Simulation summary

Au2InSn3 (P-6m2) by r²SCAN → lattice constant a 4.383 Å, lattice constant c 18.02 Å
Ag5Sn (R32) by r²SCAN → lattice constant a 5.111 Å, lattice constant c 14.49 Å
D019 Fe3Ge, Ni_Fe, 8.33% Ni by r²SCAN → lattice constant a 5.163 Å, lattice constant c 4.218 Å, mean distance from the doped site to its 12 nearest neighbours 2.573 Å, change in volume per atom -0.450 %
IrPd3As8 (R-3), Sb_As (next to 1 As and 3 Pd), 1 in 16 by r²SCAN → lattice constant a 8.545 Å, lattice constant c 10.47 Å, mean distance from the doped site to its 4 nearest neighbours 2.588 Å, change in volume per atom 1.607 %
Ba2Pt3CuGe4 (C222) by r²SCAN → lattice constant a 6.382 Å, lattice constant b 6.408 Å, lattice constant c 10.11 Å
Cu2Ge (P4/nmm) by r²SCAN → lattice constant a 3.697 Å, lattice constant c 5.953 Å
NbAu2 (P6/mmm) by r²SCAN → lattice constant a 4.664 Å, lattice constant c 2.739 Å; vs lab value: a = 4.61, c = 2.72 Å (diffraction)
Hf2TiVN4 (R-3m), O_N (next to 3 Hf and 3 V), 25% O by PBEsol → lattice constant a 3.093 Å, lattice constant c 30.02 Å, mean distance from the doped site to its 6 nearest neighbours 2.270 Å, change in volume per atom 1.728 %
HgZn7S7Te (Pm), In_Zn (site 7 of 7), 1 in 14 by r²SCAN → lattice constant a 6.883 Å, lattice constant b 3.920 Å, lattice constant c 12.98 Å, mean distance from the doped site to its 4 nearest neighbours 2.606 Å, change in volume per atom 2.408 %
CaRu2BGe2 (P4/mmm), Fe_Ru, 1 in 8 by r²SCAN → lattice constant a 4.121 Å, lattice constant c 5.503 Å, mean distance from the doped site to its 2 nearest neighbours 2.000 Å, change in volume per atom -1.351 %
MoCo3Al2 (P4/mmm) by PBEsol → lattice constant a 2.731 Å, lattice constant c 9.362 Å, density 7.769 g/cm³, mean distance to the nearest neighbour 2.456 Å, shortest distance between two atoms 2.423 Å
LaYPdCu (F-43m) by r²SCAN → lattice constant a 7.159 Å
Ta3W2Mo4 (P-3m1) by r²SCAN → lattice constant a 4.517 Å, lattice constant c 8.321 Å
ScMnGe (I4/mmm), Hf substituting for Sc, 1 in 10 by r²SCAN → lattice constant a 3.896 Å, lattice constant c 14.03 Å, mean distance from the doped site to its 9 nearest neighbours 2.923 Å, change in volume per atom -0.855 %
SnAu, thin (110)-oriented layer, about 15 Å thick by PBEsol → lattice constant a 3.483 Å, lattice constant b 4.926 Å, mean distance to the nearest neighbour 2.961 Å, height between the outermost atoms 12.46 Å
RbCN5O2 (P1), Ba_Rb, 1 in 4 by r²SCAN → lattice constant a 5.076 Å, lattice constant b 6.280 Å, lattice constant c 9.008 Å, mean distance from the doped site to its 8 nearest neighbours 2.918 Å, change in volume per atom -3.064 %
TiVMo2N4 (P3m1), Sn substituting for V, 1 in 4 by r²SCAN → lattice constant a 2.861 Å, lattice constant c 11.14 Å, mean distance from the doped site to its 6 nearest neighbours 2.217 Å, change in volume per atom 3.045 %
Sc4AsSbBi2 (P2/m) by r²SCAN → lattice constant a 7.149 Å, lattice constant b 4.114 Å, lattice constant c 7.189 Å
NiCr2O4 (I4_1/amd) by PBEsol (remark: doubtful) → lattice constant a 5.807 Å, lattice constant c 8.208 Å; vs lab value: a = 5.834, c = 8.423 Å (polycrystal, X-ray diffraction)
Ca3PtZn8 (R-3m), In_Zn (6-fold site), 1 in 32 by r²SCAN → lattice constant a 5.406 Å, lattice constant c 25.92 Å, mean distance from the doped site to its 6 nearest neighbours 2.736 Å, change in volume per atom 1.305 %
La2Zn4SnGe3 (P-4m2) by r²SCAN → lattice constant a 4.529 Å, lattice constant c 10.13 Å
BaScCuTe3 (Cmcm), La substituting for Ba, 1 in 6 by r²SCAN → lattice constant a 4.331 Å, lattice constant b 14.62 Å, lattice constant c 11.02 Å, mean distance from the doped site to its 10 nearest neighbours 3.538 Å, change in volume per atom -1.829 %
RbMnAs (P4/nmm) by PBEsol → lattice constant a 4.059 Å, lattice constant c 11.33 Å; vs lab value: a = 4.4, c = 8.064 Å (diffraction)
Sr2IrZn (R3m), La_Sr (site 1 of 2), 1 in 14 by r²SCAN → lattice constant a 4.346 Å, lattice constant c 23.91 Å, mean distance from the doped site to its 6 nearest neighbours 3.036 Å, change in volume per atom -0.405 %
SiO2 (P6_322), Mg_Si, 1 in 12 by r²SCAN → lattice constant a 5.098 Å, lattice constant c 8.711 Å, mean distance from the doped site to its 4 nearest neighbours 1.914 Å, change in volume per atom 4.232 %
HfNb2WN2 (P4mm), S substituting for N (next to 4 Hf, 1 Nb and 1 W), 1 in 8 by r²SCAN → lattice constant a 3.200 Å, lattice constant c 8.067 Å, mean distance from the doped site to its 6 nearest neighbours 2.422 Å, change in volume per atom 3.281 %
RbNdS2 (R-3m) by PBEsol → lattice constant a 4.142 Å, lattice constant c 22.62 Å, density 4.355 g/cm³, mean distance to the nearest neighbour 2.935 Å, shortest distance between two atoms 2.808 Å; vs lab value: a = 4.189, c = 22.89 Å (Guinier powder diffraction)
Ti3Ni2Si4 (C2/m), Fe_Ni, 1 in 8 by r²SCAN → lattice constant a 9.431 Å, lattice constant b 3.803 Å, lattice constant c 7.280 Å, mean distance from the doped site to its 4 nearest neighbours 2.235 Å, change in volume per atom 0.330 %
La8As3PSe4 (R-3m), Sr substituting for La (next to 2 As, 1 P and 3 Se), 1 in 16 by r²SCAN → lattice constant a 8.680 Å, lattice constant c 21.38 Å, mean distance from the doped site to its 6 nearest neighbours 3.112 Å, change in volume per atom 0.441 %
ZrCo6Ge6 (Immm), Si substituting for Ge (site 3 of 3), 1 in 12 by r²SCAN → lattice constant a 5.023 Å, lattice constant b 7.650 Å, lattice constant c 8.666 Å, mean distance from the doped site to its 6 nearest neighbours 2.368 Å, change in volume per atom -0.761 %
V4O3F5 (Imm2), Ti_V (next to 3 F and 3 O), 1 in 12 by r²SCAN → lattice constant a 6.088 Å, lattice constant b 6.846 Å, lattice constant c 6.479 Å, mean distance from the doped site to its 6 nearest neighbours 1.996 Å, change in volume per atom 0.558 %
Ba5As2 (C2/c) by r²SCAN → lattice constant a 17.81 Å, lattice constant b 7.725 Å, lattice constant c 8.784 Å, β of the conventional cell 96.89 °